First-principles data

Q: What does PBEsol give for cubic CrFe4Pt (F-43m, no. 216) (remark: doubtful)?
A: The bulk modulus B is 200 GPa.

Q: What does optB88-vdW+SOC give for tetragonal TiNbO4 (I-4m2, no. 119)?
A: The DOS within ~0.2 eV of EF is 0.616 states/eV per atom, the largest atomic spin magnetic moment is 0.436 μB and the maximum absolute local orbital moment is 0.014 μB.

Q: What does vdW-DF2 give for tetragonal SrZrAg2 (P4/mmm, no. 123)?
A: The formation energy per atom is -0.13 eV/atom.

Task: estimate the PET-OMat-S (machine-learned potential) result for La2ScZn (P4mm).
Answer: bulk modulus B 30 GPa

Q: What does AM05 give for cubic VMnFeSn (F-43m, no. 216) (on the lattice of TaMnFeSn)?
A: The net spin moment is 0.00 μB/atom.

Task: estimate the MACE-MPA-0 (machine-learned potential) result for rhombohedral In2Te (R-3m, no. 166).
Answer: lowest zone-centre optic mode frequency (negative when imaginary) 37.92 1/cm

Task: estimate the r2SCAN result for hexagonal MgHf2B6 (P6/mmm, no. 191).
Answer: density 8.418 g/cm3, avg. NN distance rNN 2.035 Å, a 5.410 Å, unit cell dimension c 3.473 Å and average distance from the Hf site to its 12 nearest neighbors 2.503 Å

Task: estimate the MEAM (force field) result for tetragonal AlN (aluminum nitride) (P42/mnm, no. 136) (-1% biaxial strain in the (110) plane) (remark: doubtful: it relaxed to a cell whose proportions differ from the given one's by over 8%).
Answer: V/N 10.7 Å3/atom
In experiments on unstrained AlN (P63mc), the volume is 10.43 Å³/atom (diffraction).